| compound | symmetry | system | measured | method | remark | net magnetic moment μ [μ_B/atom] |
|---|---|---|---|---|---|---|
| Mn<sub>3</sub>Ni<sub>2</sub>AgP<sub>3</sub> | Amm2 | (001) in-plane biaxial strain of +1.6%, no out-of-plane cell relaxation | - | RPBE | - | 0.8 |
| La<sub>2</sub>ScTiO<sub>6</sub> | P4/mmm | at 3 GPa | - | DFT-r2SCAN | doubtful | 0.1 |
| double perovskite barium iron molybdate | Fm-3m | - | net moment 0.39 μB/atom (give or take 0.1, with Fe on 1.5% of the Mo sites, at 5 K, by SQUID magnetometry, on a polycrystal) | DFT-r2SCAN | - | 0.4 |
| FeCo<sub>2</sub>NiB<sub>2</sub> | Fmm2 | -3% (100) biaxial strain | - | TPSS | - | 0.7 |
| EuRh4B | P6/mmm | - | - | PBE+U | - | 1.1 |
| MoFeCo2P2 | P-62m | +2% uniaxial strain along [0001] | - | DFT-PBE | - | 0.4 |
| MoReTe<sub>4</sub> | P-6m2 | - | - | DFT-r2SCAN | - | 0.2 |
| WVS4 | P-6m2 | (0001) in-plane biaxial strain of -1% | - | PBE+D3(BJ) | - | 0.1 |